Within r²SCAN+SOC, NbMo in No. 12 is found to have an electronic density of states near the Fermi level (within about 0.2 eV) of 0.619 states/eV per atom.
LaIr2Zn2 in I4/mmm was studied in optB86b-vdW, where its electronic density of states near the Fermi level (within about 0.2 eV) equals 0.434 states/eV per atom.
Zr2Ti2C3 in No. 12 (strained +4.5% in shear between [001] and [010]) was studied in LDA, where its electronic density of states near the Fermi level (within about 0.2 eV) equals 0.464 states/eV per atom.
Within HSE03, TmMn2Ge2 in No. 139 (-3% biaxial strain parallel to (110)) is found to have an electronic density of states near the Fermi level (within about 0.2 eV) of 0.349 states/eV per atom, a degree of spin polarisation around E_F of -13.72 % and a maximum atom-resolved spin moment of 3.438 Bohr magnetons. Experiment gives unstrained TmMn2Ge2 (I4/mmm) an ordered moment of 6.63 μB (polycrystal, for Tm, 2 K, neutron powder diffraction).
Within r2SCAN, Ag4Pt in No. 166 is found to have an electronic density of states near the Fermi level (within about 0.2 eV) of 0.301 states/eV per atom, a G_H of 36.99 GPa, a Young's modulus E in the Hill approximation of 101.4 GPa, an elastic constant C11 of 205.3 GPa, an elastic constant C12 of 109.3 GPa and an elastic constant C13 of 89.05 GPa.
Within r2SCAN, Y5Cu4Ga in P4/mmm (at 2 GPa) is found to have an electronic density of states near the Fermi level (within about 0.2 eV) of 0.559 states/eV per atom.
Within HSE06, LuPd5Al4 in No. 123 (remark: doubtful) is found to have an electronic density of states near the Fermi level (within about 0.2 eV) of 0.316 states/eV per atom.
Within MS1, In3BN2As2 in No. 8 is found to have an electronic density of states near the Fermi level (within about 0.2 eV) of 0.070 states/eV per atom.
Within PBEsol, indium monoselenide in No. 139 (ε_biax = +1% in the (001) plane, all other strains zero) is found to have an electronic density of states near the Fermi level (within about 0.2 eV) of 0.154 states/eV per atom, a mean Fermi velocity ⟨v_F⟩ of 4.887 10⁵ m/s, an E_strained − E_unstrained of 1.950 meV/atom and a half-trace of the in-plane stress tensor (compression negative) of 1.304 GPa.
Within PBEsol, HfMoWN3 in No. 44 (under 5 GPa pressure) is found to have an electronic density of states near the Fermi level (within about 0.2 eV) of 0.479 states/eV per atom.
Cr2MoVN4 in No. 187 was studied in HSE06, where its electronic density of states near the Fermi level (within about 0.2 eV) equals 0.330 states/eV per atom.
Pd5Ag in C2/m was studied in HSE06, where its electronic density of states near the Fermi level (within about 0.2 eV) equals 0.926 states/eV per atom.
Ta4CoW5 in No. 123 was studied in r²SCAN+rVV10, where its electronic density of states near the Fermi level (within about 0.2 eV) equals 0.504 states/eV per atom, its degree of spin polarisation around E_F equals 8.56 % and its maximum atom-resolved spin moment equals 1.799 Bohr magnetons.
HfIrFeB2 in No. 119 was studied in PBEsol, where its electronic density of states near the Fermi level (within about 0.2 eV) equals 0.603 states/eV per atom.
Within MS0, HgGa4P4Te in R3m is found to have an electronic density of states near the Fermi level (within about 0.2 eV) of 0.036 states/eV per atom.
rock-salt YSb in Fm-3m was studied in LDA, where its electronic density of states near the Fermi level (within about 0.2 eV) equals 0.147 states/eV per atom, its G_H equals 41.05 GPa, its Young's modulus E in the Hill approximation equals 103.7 GPa, its elastic constant C11 equals 182.2 GPa, its elastic constant C12 equals 18.15 GPa and its elastic constant C44 equals 24.80 GPa.
Within vdW-DF2, NiCo6Ge in No. 187 (-1.5% biaxial strain parallel to (0001)) is found to have an electronic density of states near the Fermi level (within about 0.2 eV) of 1.309 states/eV per atom, a degree of spin polarisation around E_F of -70.80 %, a maximum atom-resolved spin moment of 1.515 Bohr magnetons, an E_strained − E_unstrained of 5.344 meV/atom and a half-trace of the in-plane stress tensor (compression negative) of -4.985 GPa.
HfRh5 in No. 65 (+0.5% biaxial strain parallel to (001)) was studied in HSE06, where its electronic density of states near the Fermi level (within about 0.2 eV) equals 0.707 states/eV per atom, its E_strained − E_unstrained equals 0.926 meV/atom and its half-trace of the in-plane stress tensor (compression negative) equals 1.983 GPa.
Within r2SCAN, Mn3Ge in No. 194 (under 16 GPa pressure) is found to have an electronic density of states near the Fermi level (within about 0.2 eV) of 0.613 states/eV per atom, a degree of spin polarisation around E_F of -20.42 % and a maximum atom-resolved spin moment of 1.758 Bohr magnetons. As measured, Mn3Ge (D0_19, P63/mmc) at ambient pressure has an ordered moment of 2.4 μB (for Mn, 77 K, composition Mn3.4Ge).
CoNi4Cu3 in No. 10 (ε_biax = +2% in the (001) plane, all other strains zero) was studied in WC, where its electronic density of states near the Fermi level (within about 0.2 eV) equals 1.161 states/eV per atom, its degree of spin polarisation around E_F equals -63.41 % and its maximum atom-resolved spin moment equals 1.757 Bohr magnetons.
Within LDA, Ir3Si2 in No. 164 (ε_biax = +2% in the (0001) plane, all other strains zero) is found to have an electronic density of states near the Fermi level (within about 0.2 eV) of 0.214 states/eV per atom, an E_strained − E_unstrained of 21.30 meV/atom and a half-trace of the in-plane stress tensor (compression negative) of 11.79 GPa.
RhPd in I41/amd (+3% uniaxial strain along [001]) was studied in LDA, where its electronic density of states near the Fermi level (within about 0.2 eV) equals 1.828 states/eV per atom and its mean Fermi velocity ⟨v_F⟩ equals 2.948 10⁵ m/s.
Pd3TeSe5 in No. 146 was studied in PBEsol, where its electronic density of states near the Fermi level (within about 0.2 eV) equals 0.442 states/eV per atom.
Within r2SCAN, CrB-type manganese monoboride is found to have an electronic density of states near the Fermi level (within about 0.2 eV) of 0.296 states/eV per atom, a mean Fermi velocity ⟨v_F⟩ of 3.458 10⁵ m/s, a degree of spin polarisation around E_F of 2.25 % and a maximum atom-resolved spin moment of 2.186 Bohr magnetons.
Within LDA, Fe3GaGe2 in P6/mmm is found to have an electronic density of states near the Fermi level (within about 0.2 eV) of 0.572 states/eV per atom, a degree of spin polarisation around E_F of -57.76 % and a maximum atom-resolved spin moment of 1.466 Bohr magnetons.
Within MS-B86bl, LuNiGa5 in No. 123 (ε_biax = +4.5% in the (001) plane, all other strains zero) is found to have an electronic density of states near the Fermi level (within about 0.2 eV) of 0.389 states/eV per atom.
ordered TaPtSi0.5Ge0.5 in No. 6 was studied in r²SCAN+rVV10, where its electronic density of states near the Fermi level (within about 0.2 eV) equals 0.336 states/eV per atom.
Within PBEsol, VMn2Al5 in I4/mmm is found to have an electronic density of states near the Fermi level (within about 0.2 eV) of 0.438 states/eV per atom, a degree of spin polarisation around E_F of -42.16 % and a maximum atom-resolved spin moment of 2.138 Bohr magnetons.
BaMoSe3 in No. 194 was studied in r2SCAN (remark: doubtful), where its electronic density of states near the Fermi level (within about 0.2 eV) equals 0.390 states/eV per atom.
Within r2SCAN, La2In2Ge in No. 63 (in the La2Al2Ge lattice) is found to have an electronic density of states near the Fermi level (within about 0.2 eV) of 0.596 states/eV per atom.
Within PBEsol, Li7Sn in P-1 (on the lattice of Li7Al) is found to have an electronic density of states near the Fermi level (within about 0.2 eV) of 0.322 states/eV per atom, a G_H of 10.31 GPa, a Young's modulus E in the Hill approximation of 26.79 GPa, a Voigt-Reuss-Hill Poisson ratio ν_VRH of 0.299, an isotropic aggregate V_P of 4.322 km s⁻¹ and a shear sound speed (polycrystalline) of 2.312 km s⁻¹.
Within LAK, CoNi3Ge2 in P4mm is found to have an electronic density of states near the Fermi level (within about 0.2 eV) of 0.662 states/eV per atom.